Within DFT-HSE06, Ca4Sn2S3O5 (space group Pm) ((001) biaxial strain, ε = +0.5%) is found to have a calculated direct band gap of 1.896 eV, a strain energy of 0.333 meV/atom and a mean biaxial stress (tension positive) of 0.768 GPa. Np (space group P4/nmm) was studied in DFT-r2SCAN, where its bulk modulus equals 198 GPa. Experimentally, Np (Pnma) has a bulk modulus of 118 GPa (295 K, energy-dispersive X-ray diffraction in a diamond anvil cell to 52 GPa). Within DFT-PBEsol, MgNiZn10 (space group Imm2) (using the NiPdZn10 cell parameters) is found to have a calculated energy band gap of 0.00 eV. CO2 (space group R-3m) (P = 1.5 GPa) was studied in r²SCAN+rVV10, where its calculated energy band gap equals 7.31 eV. RhNi6Au (space group P4/mmm) was studied in DFT-PBEsol, where its average volume per atom equals 11.7 Å³ per atom. Co5PdNi2 (space group R3m) was studied in SevenNet-l3i5 (machine-learned potential), where its elastic constant C44 equals 56.83 GPa, its ν (Hill average) equals 0.322, its isotropic aggregate VP equals 5.383 km s⁻¹, its polycrystalline transverse sound velocity equals 2.760 km s⁻¹ and its θD from the mean sound velocity equals 406.8 K. Gd3Zr2AlSn3 (space group P6_3/mcm) was studied in PBE+U, where its calculated gap between occupied and unoccupied bands at the sampled k-points (may overestimate the band gap, reported as 0 below 0.1 eV) equals 0.00 eV. YHCl2 (space group P63/mmc) (+1% uniaxial strain along [1-100], other dimensions held) was studied in GLLB-SC, where its mh* (harmonic average over directions) equals 3.384 m_0. PbBiAsO5 (space group P-1) was studied in AM05 (remark: doubtful: it includes the strain energy of another functional's geometry), where its ΔEf equals -1.14 eV atom⁻¹. BaSrHgP2 (space group Cmc21) was studied in PBEsol+D3(BJ), where its calculated direct band gap equals 0.358 eV. C6H2B2Cl2Se4 (space group P-1) (-3% biaxial (001) strain at constant perpendicular cell length) was studied in DFT (LDA) (remark: doubtful), where its mh* (harmonic average over directions) equals 2.203 m_0. Pt4In3Ge (space group I4/mmm) was studied in DFT-PBEsol, where its ΔEf equals -0.31 eV atom⁻¹. Within PET-OMat-S (machine-learned potential), V2FeIr3 (space group Cmmm) is found to have a ΔEf of -0.42 eV atom⁻¹. PuOs2Ge2 (space group I4/mmm) was studied in optB86b-vdW (remark: doubtful: it includes the strain energy of another functional's geometry), where its ΔEf equals -0.25 eV atom⁻¹. Within DFT (LDA), spinel TiS2 (+2% biaxial (110) strain at constant perpendicular cell length) is found to have a strain energy of 6.228 meV/atom and a mean biaxial stress (tension positive) of 2.657 GPa. Cr3Rh4 (space group I4/mmm) (-1.5% biaxial strain in the (001) plane) was studied in DFT-r2SCAN, where its strain component in the direction normal to (001) equals 1.473 %.